Simulation summary

PBEsol predicts that a freestanding sheet of WMoSe4 (+1.5% uniaxial strain along a shortest lattice vector) has a conduction band minimum below the vacuum level of 3.8 eV.

PBE0 gives zinc-blende AlP [F-43m] a calculated band gap of 3.1 eV. When it is measured, the band gap is 2.52 eV (0 K, indirect).

PBEsol predicts that MoNb2N3 [P-3m1] has an enthalpy of formation of -0.9 eV atom⁻¹.

PET-OMAD-S (machine-learned potential) gives Hg3Zn3SSe5 [P3m1] (remark: without LO-TO splitting) a top zone-centre optical mode of 308 cm^-1.

PET-OMat-S (machine-learned potential) predicts that LiMnAsO4 [Pnma] (-0.5% uniaxial strain along [001]) (remark: not the ground state) has a strain energy per atom of 0.136 meV/atom and a σ (uniaxial, tension positive) of -0.696 GPa.

SevenNet-l3i5 (machine-learned potential) gives Mo4S7Se [R3m] a cell volume per atom of 19 A^3/atom.

MS2 gives Os3Si [Fm-3m] a density of states N(E) averaged over approximately EF ± 0.2 eV of 1.270 states/eV per atom and a mean Fermi speed of 2.875 10⁵ m/s.

LDA gives MgLaAlO4 [I4mm] a cell volume per atom of 11 A^3/atom.

PBE+U predicts that AgFeZn2F7 [Imma] has a magnetic moment per atom of 0.0 Bohr magnetons per atom.

r²SCAN gives HfWO5 [Amm2] (remark: doubtful: it includes the strain energy of another functional's geometry) an enthalpy of formation of -2.8 eV atom⁻¹.

PBEsol gives InGa3O6 [R-3] (R-3 order with 50% unlike pairs) an enthalpy of formation of -1.9 eV atom⁻¹.

r²SCAN gives MoMn [P4/mmm] (remark: doubtful: it includes the strain energy of another functional's geometry) an enthalpy of formation of 0.3 eV atom⁻¹.

PBE+D3(BJ) predicts that 1T-NbTe2 [P-3m1] (-1.5% biaxial strain in the (0001) plane) has a cell volume per atom of 25 A^3/atom. In the lab, unstrained NbTe2 (C2/m) shows a volume of 26.20 Å³/atom (diffraction).

r²SCAN gives NbMoS3Se [P3m1] (at 6 GPa) a density of states N(E) averaged over approximately EF ± 0.2 eV of 0.415 states/eV per atom.

LDA predicts that ScN [P6_3mc] (on the lattice of InN) has an avg. NN distance rNN of 2.123 Å and an avg. NN distance at the Sc site (4 neighbors) of 2.136 Å.

LDA gives Pb2SnGe [P-4m2] a K0 of 42 GPa.

PET-OMAD-S (machine-learned potential) gives a freestanding sheet of Zn2SnBr6 an enthalpy of formation of -0.9 eV atom⁻¹.

LDA gives C14 Laves phase ThMn2 [P6_3/mmc] (+3% shear strain between [0001] and [1-100]) a magnetic moment per atom of 1.5 Bohr magnetons per atom.

rVV10 predicts that OsIrSe4 [P2/m] has a cell volume per atom of 21 A^3/atom.

PBE gives ZrTi2N3 [Immm] a density of states N(E) averaged over approximately EF ± 0.2 eV of 0.407 states/eV per atom.

PET-OMat-S (machine-learned potential) predicts that Co3Pd3Sb2 [P4mm] has an enthalpy of formation of -0.1 eV atom⁻¹.

PBE+D3(BJ) gives InTe [P6_3/mmc] (at 1.5 GPa) a mass per unit volume of 5.997 g cm⁻³, an avg. NN distance rNN of 2.797 Å and a minimum nearest-neighbour distance for In of 2.758 Å. When InTe (tetragonal, I4/mcm) at ambient pressure is measured, the density is 6.29 g/cm³.

PBE predicts that WSn3Se3Te5 [P3m1] has a density of states N(E) averaged over approximately EF ± 0.4 eV of 0.520 states/eV per atom.

HSE06 predicts that ZrTiS4 [P-3m1] (+1% biaxial strain in the (0001) plane) (remark: doubtful: the step to a band edge, which was taken from another method's bands, may not hold here) has a calculated band gap of 0.8 eV.

PBE0@PBE gives GeSi2 [C2/m] a calculated lowest direct band-gap energy E_dir of 2.291 eV.

mBJ predicts that Cu2GaAlO4 [P2/m] (on the lattice of Cu2InAlO4) has a calculated band gap of 1.3 eV. As measured, unstrained CuAl0.5Ga0.5O2 (alloy, R-3m) has a band gap of 2.84 eV (optical absorption).

WC predicts that SiSn [P3m1] has a density of states N(E) averaged over approximately EF ± 0.2 eV of 0.183 states/eV per atom.

PBE predicts that CoPt3GeSi3 [Pm] (-1.5% uniaxial strain along [100]) has a lattice constant a of 5.421 Å, a cell length b of 3.594 Å, a unit-cell edge length c of 6.027 Å, a mass per unit volume of 11.33 g cm⁻³, an avg. NN distance rNN of 2.400 Å and a d_min(Ge–first shell) of 2.433 Å.

PBE predicts that ScInBi2O6 [R3] has a hole eff. mass (directional harmonic avg.) of 4.341 m0.

PET-OMat-S (machine-learned potential) gives Pb5S4Se [I4/mmm] an enthalpy of formation of -0.6 eV atom⁻¹.

PET-MAD-S 1.6 (machine-learned potential) gives ScAl3O6 [P-3m1] (-3% biaxial strain in the (0001) plane) a cell volume per atom of 9 A^3/atom.

LDA predicts that NbAl [Cmme] (on the lattice of WAl) has a calculated band gap of 0.0 eV.